{"compound": "Sr₃BeN₂O", "space_group": "P4/mmm", "method": "BLYP", "volume per atom [Å^3/atom]": 18}
{"compound": "MoC", "space_group": "Cmcm", "system": "at 4 GPa", "method": "HSE12", "volume per atom [Å^3/atom]": 11}
{"compound": "MgAsO3", "space_group": "R-3", "method": "r2SCAN+D4", "volume per atom [Å^3/atom]": 10}
{"compound": "Ba₂LaTaO₆", "space_group": "C2/m", "method": "r2SCAN+D3(BJ)+SOC", "volume per atom [Å^3/atom]": 16}
{"compound": "SrLa₂SnO₆", "space_group": "R-3", "method": "PET-OMat-S (machine-learned potential)", "volume per atom [Å^3/atom]": 16}
{"compound": "Cu₂BiAlOSe₃", "space_group": "P1", "method": "r2SCAN+D3(BJ)-ATM", "volume per atom [Å^3/atom]": 20}
{"compound": "Ce₄Mn₄SiGe₃", "space_group": "I4mm", "system": "pressurized to 5 GPa", "method": "hybrid DFT (HSE06)", "volume per atom [Å^3/atom]": 18}
{"compound": "Sn8GeSi", "space_group": "I-4", "method": "DFT (r2SCAN)", "volume per atom [Å^3/atom]": 32}
{"compound": "LuCu₂O₄", "space_group": "I4₁/a", "method": "hybrid DFT (HSE06)", "volume per atom [Å^3/atom]": 11}
{"compound": "rhodium(III) bromide (RhBr₃)", "space_group": "C2/m", "system": "pressurized to 1 GPa", "method": "PET-MAD-S 1.6+D3(BJ) (machine-learned potential)", "volume per atom [Å^3/atom]": 25}
{"compound": "PbGe₇", "space_group": "P-4m2", "method": "rMS-RPBEl", "volume per atom [Å^3/atom]": 26}
{"compound": "BaIn2Te4", "space_group": "I422", "method": "DFT (PBEsol)", "volume per atom [Å^3/atom]": 36}
{"compound": "CuPt-type In₀.₅Al₀.₅P", "system": "(0001)-plane biaxial strain: -1%", "method": "SCAN+rVV10", "volume per atom [Å^3/atom]": 22}
{"compound": "anti-CdI2-type Ti2O", "space_group": "P-3m1", "system": "-2% uniaxial strain along [1-100]", "method": "DFT-LDA", "volume per atom [Å^3/atom]": 11}
{"compound": "Ti6AgSb2", "space_group": "P-62m", "method": "rMS-RPBEl", "volume per atom [Å^3/atom]": 18}
{"compound": "ordered Ge₀.₂₅Si₀.₇₅", "space_group": "P-4m2", "system": "pressurized to 1 GPa", "method": "Tersoff (force field)", "volume per atom [Å^3/atom]": 20}
{"compound": "V₂SSe₂Te", "space_group": "P3m1", "method": "HSE06+D3(BJ)", "volume per atom [Å^3/atom]": 20}
{"compound": "B1 lead telluride", "method": "SG4", "volume per atom [Å^3/atom]": 33, "experimental value": "volume 33.73 Å³/atom (diffraction)"}
{"compound": "Ir₂Cd₃", "space_group": "P-3m1", "method": "BEEF-vdW", "volume per atom [Å^3/atom]": 20}
{"compound": "In2AlGaSe6", "space_group": "P1", "method": "HSEsol", "volume per atom [Å^3/atom]": 27}
{"compound": "oxide argyrodite Li₆PO₅Br", "method": "SevenNet-l3i5 (machine-learned potential)", "volume per atom [Å^3/atom]": 11}
{"compound": "NbMo₄", "space_group": "Fmmm", "method": "HSE12s", "volume per atom [Å^3/atom]": 16}
{"compound": "In₂Al₅As₄Bi₃", "space_group": "R3m", "system": "uniaxially strained by -0.8% along [1-100]", "method": "HISS", "volume per atom [Å^3/atom]": 28}
{"compound": "ordered ZnS₀.₂₅Te₀.₇₅", "space_group": "Cm", "method": "DFT (r2SCAN)", "volume per atom [Å^3/atom]": 26}